Calculated properties

DFT (PBE) run on LiFeO2 (lithium iron(III) oxide) (P6_3mc, hexagonal) (remark: not the ground state) finished: net magnetic moment μ = 1.17 μB/atom
SevenNet-0 (machine-learned potential) run on CuKH2O2 (Pm, monoclinic) finished: atomic volume = 12.8 A^3/atom
PBE+D3(BJ) run on MgZnO2 (P-4m2) finished: calculated lowest direct bandgap = 1.988 eV [measured: MgZnO2 (alloy, P63mc): band gap = 4.5 eV (film)]
PET-OMat-S (machine-learned potential) run on CoAg2Cu (R3m) (remark: without LO-TO splitting) finished: highest-frequency Γ mode without LO–TO splitting = 238 1/cm
SevenNet-0 (machine-learned potential) run on Sc3YIn4N8 (P3m1, trigonal), -3% equibiaxial strain in (11-20) finished: atomic volume = 15.4 A^3/atom
SevenNet-l3i5 (machine-learned potential) run on cubic perovskite PTO, relaxed from Pm-3m finished: structural energy difference relative to the P4mm form = 42.33 meV atom⁻¹
PBE+U run on Cr3TiBa4O12 (Cmmm, orthorhombic) finished: heat of formation = -2.77 eV atom⁻¹
SevenNet-0 (machine-learned potential) run on NiPtMnFe (P2/m, monoclinic) (remark: not the ground state) finished: lowest zone-centre optic mode frequency (negative when imaginary) = -39.91 1/cm
DFT (PBEsol) run on Al2AgCuSe4 (I-4, tetragonal) finished: lattice constant a = 5.722 angstrom, cell parameter along the c axis = 11.11 angstrom, density ρ = 4.944 g cm⁻³, average nearest-neighbor distance = 2.431 angstrom, shortest center-to-vertex distance in the Cu coordination polyhedron = 2.414 angstrom, maximum distance from Cu to its first-shell neighbors = 2.414 angstrom
HSE06 hybrid DFT run on SnFCl (P4/nmm, tetragonal), with the lattice vectors of PbFCl finished: calculated energy gap = 3.40 eV
GW (G0W0@PBE) run on SnSiO4 (I-4m2, tetragonal) finished: calculated lowest direct bandgap = 4.860 eV
DFT-LDA run on MnBN2 (P-6m2) finished: heat of formation = -0.24 eV atom⁻¹
r2SCAN meta-GGA run on TaNb2P3 (Amm2) finished: average DOS within approximately ±0.2 eV of the Fermi level = 0.179 states/eV per atom
r2SCAN meta-GGA run on K2CrI6O18 (P-1) finished: net magnetic moment μ = 0.07 μB/atom
DFT (PBE) run on CoAgCu2 (C2/m), +1% biaxial strain in the (001) plane finished: average DOS within approximately ±0.2 eV of the Fermi level = 0.872 states/eV per atom, average electron speed at the Fermi level = 2.923 10⁵ m/s, spin polarisation of the electronic states near the Fermi level = -61.52 %, maximum atom-resolved spin moment = 1.596 μ_B, E_strained − E_unstrained = 1.073 meV atom⁻¹, mean in-plane normal stress in the tension-positive convention = 1.478 GPa
r2SCAN meta-GGA run on CsCl-type AuMg (remark: without LO-TO splitting) finished: highest-frequency Γ mode without LO–TO splitting = 200 1/cm